DFT results

formula & space group & case & measured & functional & remark & result \\
\hline
trigonal EuZn$_2$P$_2$ & P$\bar{3}$m1 & - & - & BEEF-vdW & - & speed of sound for longitudinal waves 4.56 km s⁻¹; transverse speed of sound 2.71 km s⁻¹; characteristic Debye temperature Θ 326 K \\
otavite (CdCO3) & R-3c & - & - & revTPSS & - & C33 96.9 GPa; C44 32.9 GPa; C66 42.0 GPa \\
trigonal SrMn$_2$As$_2$ & P$\bar{3}$m1 & - & a = 4.296, c = 7.3 Å (trigonal CaAl2Si2-type, 300 K, hexagonal setting, powder XRD Rietveld) & PBE+D3 & - & unit cell dimension a 4.151 Å; c-axis lattice parameter 7.183 Å \\
tetragonal MgF$_2$ & - & - & - & PBE+D3 & - & highest zone-center phonon frequency with LO-TO splitting 601 cm-1 \\
half-Heusler LuPtBi & F-43m & - & - & r2SCAN+D4 & - & cell volume per atom 24.0 Å³/atom \\
Mg2Pb & Fm-3m & - & bulk modulus 38.6 GPa & revTPSS & - & incompressibility 40 GPa \\
FeB-type TiSi & - & - & formation enthalpy -39.2 kcal/mol (orthorhombic) & MACE-MPA-0 (a learned potential that was trained on PBE), at its own relaxed structure and not DFT's & - & ΔH$_f$ -0.77 eV per atom \\
Hf3Si2 & P4/mbm & - & - & vdW-DF-cx & - & cell volume per atom 17.7 Å³/atom \\
cubic CoSe$_2$ & - & - & Debye temperature 345 K (calorimetric, low-temperature specific heat) & vdW-DF-cx & - & speed of sound for longitudinal waves 5.32 km s⁻¹; transverse speed of sound 3.17 km s⁻¹; characteristic Debye temperature Θ 413 K \\
monoclinic K$_2$CuIn$_3$Se$_6$ & C2/c & - & - & HSEsol & - & unit cell dimension a 11.435 Å; b 11.441 Å; c-axis lattice parameter 21.293 Å; ∠(a, c) 97.76 ° \\
orthorhombic Ba$_3$GeS$_5$ & Pnma & cell and ions relaxed in r2SCAN+rVV10 & band gap 3.0 eV (orthorhombic, single crystal) & HSE06 with spin-orbit coupling & - & computed energy gap 3.16 eV \\
paraelectric SbSI & - & cell and ions relaxed in r2SCAN+rVV10 & optical gap 1.95 eV (paraelectric, 300 K, optical absorption edge) & G0W0 from r2SCAN & - & computed energy gap 2.48 eV \\
TaCl5 & C2/m & - & - & DFT (LDA) & - & unit cell dimension a 17.790 Å; b 17.301 Å; c-axis lattice parameter 5.606 Å; ∠(a, c) 90.44 ° \\
monoclinic CoPS$_3$ & C2/m & - & - & r2SCANh & in its own antiferromagnetic order & net magnetic moment μ 0.00 μB/atom \\
corundum-type V$_2$O$_3$ & - & - & formation enthalpy -1210 kJ/mol (298 K) & DFT-PBEsol & - & ΔH$_f$ -2.37 eV per atom \\
C40 VSi$_2$ & - & - & a = 4.562 Å (hexagonal) & r2SCAN-L & - & unit cell dimension a 4.542 Å; c-axis lattice parameter 6.333 Å \\
L21 Pd$_2$HfAl & - & - & - & r2SCANh & - & ΔH$_f$ -0.90 eV per atom \\
Ag8GeS6 & Pna21 & - & a = 15.147, b = 7.469, c = 10.584 Å (powder X-ray diffraction, on the paper's own axes) & optB86b-vdW & it relaxed far from the starting structure & unit cell dimension a 15.117 Å; b 7.439 Å; c-axis lattice parameter 10.557 Å \\
tetragonal LaOCl & P4/nmm & on the r2SCAN structure & - & LAK & - & computed energy gap 4.74 eV \\
IrO2 & P42/mnm & - & a = 4.49, c = 3.14 Å (rutile) & DFT-PBEsol & - & unit cell dimension a 4.471 Å; c-axis lattice parameter 3.154 Å \\
MnI2 & P-3m1 & on the r2SCAN+U+rVV10 structure & MnI2 (P-3m1): band gap 4.4 eV (film, 1 layer, scanning tunnelling microscopy and spectroscopy) & PBE0 & - & computed E$_g$^dir 4.24 eV \\
monoclinic Ba$_6$SbB$_3$S$_{12}$ & P2$_1$/c & - & volume 25.59 Å³/atom (293 K, diffraction) & vdW-DF-cx & - & cell volume per atom 24.7 Å³/atom \\
CsCl-type CsI & Pm$\bar{3}$m & - & electronic permittivity 3.02 (290 K) & r2SCAN0 & - & high-frequency dielectric constant 2.98 \\
zinc-blende ZnSe & - & - & static permittivity 9.12 (sphalerite, single crystal, free (constant stress)) & DFT (r2SCAN) & - & static relative permittivity 9.5 \\
rock-salt EuS & Fm$\bar{3}$m & - & volume 26.58 Å³/atom (diffraction) & AM05 & - & cell volume per atom 23.6 Å³/atom \\
tetragonal EuIrGe$_3$ & I4mm & - & - & DFT (LDA) & - & isotropic modulus of rigidity 47.6 GPa; orientation-averaged Young's modulus 125 GPa; isotropic Poisson ratio ν 0.314; C11 186 GPa; C12 58.2 GPa; C13 84.7 GPa \\
diopside (CaMgSi2O6) & C2/c & - & shear modulus 67 GPa (Ca-pyroxene), Young's modulus 160.3 GPa (diopside, isotropic mean value for mineral), Poisson's ratio 0.26 (diopside, polycrystal, quasi-isotropic average) & DFT (r2SCAN) & - & isotropic modulus of rigidity 73.6 GPa; orientation-averaged Young's modulus 182 GPa; isotropic Poisson ratio ν 0.237; C11 214 GPa; C12 74.9 GPa; C13 59.2 GPa \\
cubic Sn$_2$Ta$_2$O$_7$ & Fd$\bar{3}$m & - & - & HSE06+D3 & - & computed energy gap 2.29 eV \\
delta′-LiAl$_3$ & Pm$\bar{3}$m & - & - & revPBE+D3 & - & C33 155 GPa; C44 51.8 GPa; C66 51.8 GPa \\
orthorhombic IrS$_2$ & Pnma & - & formation enthalpy -138 kJ/mol, or -0.4768 eV/atom & rev-vdW-DF2 & - & ΔH$_f$ -0.47 eV per atom \\
magnetite (Fe3O4) & Fd-3m & - & formation enthalpy -1120.9 kJ/mol (magnetite, 298.15 K) & r2SCAN+rVV10 & - & ΔH$_f$ -1.68 eV per atom \\
CoSn-type RhPb & - & - & - & DFT (r2SCAN) & - & atomisation energy per atom 4.28 eV per atom \\